Computed values

Q: What does LDA give for MoSi2-type Au2Al (ε_biax = +0.5% in the (001) plane)?
A: The volume per atom is 15.9 A^3/atom.

Task: estimate the HISS result for MgInCu4 in F-43m.
Answer: volume per atom 14.6 A^3/atom

Q: What does HISS give for BaLaNi2As2 in P-3m1?
A: The volume per atom is 22.0 A^3/atom.

Q: What does MACE-MPA-0 (machine-learned potential) give for Cd2GeSe4 in I-42m (ε_biax = +2.4% in the (001) plane)?
A: The volume per atom is 30.5 A^3/atom.

Q: What does r2SCAN+SOC give for ordered Sn0.5Ge2.5N4 in F-43m (ε_biax = +1.6% in the (001) plane)?
A: The volume per atom is 10.6 A^3/atom.

Task: estimate the GAM result for ZrNi3B in Pm-3m.
Answer: volume per atom 12.0 A^3/atom

Q: What does r2SCAN give for Y3MgPt4Sb4 in P-43m?
A: The volume per atom is 23.2 A^3/atom.

Task: estimate the HISS result for BaAg2Sn2 in I4/mmm.
Answer: volume per atom 27.1 A^3/atom
In the lab, BaAg2Sn2 (I4/mmm) shows a volume of 26.26 Å³/atom (diffraction).

Q: What does LDA give for ScAuAg in I4mm (-1% strain applied along the [110] axis)?
A: The volume per atom is 17.3 A^3/atom.

Task: estimate the SevenNet-l3i5 (machine-learned potential) result for ordered AgIn0.5Ga0.5 in P4/mmm.
Answer: volume per atom 19.5 A^3/atom

Q: What does vdW-DF-C09 give for Ni2WCu in P4/mmm?
A: The volume per atom is 12.0 A^3/atom.

Task: estimate the PBE0 result for CsBr2 in C2/m.
Answer: volume per atom 48.7 A^3/atom

Q: What does WC give for BaSrSn2S4 in P2/m?
A: The volume per atom is 27.1 A^3/atom.

Task: estimate the LDA result for indium orthoarsenate in I41/a.
Answer: volume per atom 10.5 A^3/atom

Task: estimate the revTPSS result for Sc3HfN4 in Cmmm.
Answer: volume per atom 11.4 A^3/atom

Task: estimate the BEEF-vdW result for MoVSe4 in P-6m2.
Answer: volume per atom 22.4 A^3/atom

Task: estimate the PBEsol+D3(BJ) result for β-lutetium disilicate.
Answer: volume per atom 12.3 A^3/atom
As measured, it has a volume of 12.51 Å³/atom (293 K, diffraction).

Q: What does SevenNet-l3i5 (machine-learned potential) give for Hf3PbO8 in I-42m?
A: The volume per atom is 11.7 A^3/atom.

Task: estimate the rigid-ion Morse (force field) result for titanium orthosilicate in Cmmm (pressurized to 5 GPa).
Answer: volume per atom 9.2 A^3/atom

Q: What does HSE06 give for Ti2ZrC3 in Immm?
A: The volume per atom is 11.0 A^3/atom.

Task: estimate the TM result for K3ClI2 in P-3m1.
Answer: volume per atom 38.1 A^3/atom

Q: What does BEEF-vdW give for AuGaS2 in I-42d?
A: The volume per atom is 22.3 A^3/atom.

Q: What does rev-vdW-DF2 give for Ag2WTe4 in I-42m?
A: The volume per atom is 31.8 A^3/atom.

Q: What does SevenNet-l3i5 (machine-learned potential) give for Sr2ScSbO6 in C2/m?
A: The volume per atom is 13.5 A^3/atom.

Task: estimate the r2SCAN+SOC result for LaCaSi4 in I-4m2.
Answer: volume per atom 21.4 A^3/atom

Task: estimate the r2SCAN result for YNiHgSi2 in I-4m2.
Answer: volume per atom 17.3 A^3/atom

Q: What does LDA give for BaPbTe2 in R-3m?
A: The volume per atom is 36.5 A^3/atom.

Task: estimate the PET-OMat-S (machine-learned potential) result for InGa2Te2 in R3m.
Answer: volume per atom 27.9 A^3/atom

Task: estimate the r2SCAN+SOC result for InCu3 in P-6m2.
Answer: volume per atom 14.5 A^3/atom

Q: What does PET-OMAD-S (machine-learned potential) give for Cd3Hg3Se2S4 in Cm?
A: The volume per atom is 26.1 A^3/atom.

Task: estimate the r2SCAN result for KSrI3 in Cmcm (pressurized to 4 GPa).
Answer: volume per atom 37.2 A^3/atom

Q: What does MACE-MPA-0 (machine-learned potential) give for Ti3VC2Ga2 in P3m1?
A: The volume per atom is 13.2 A^3/atom.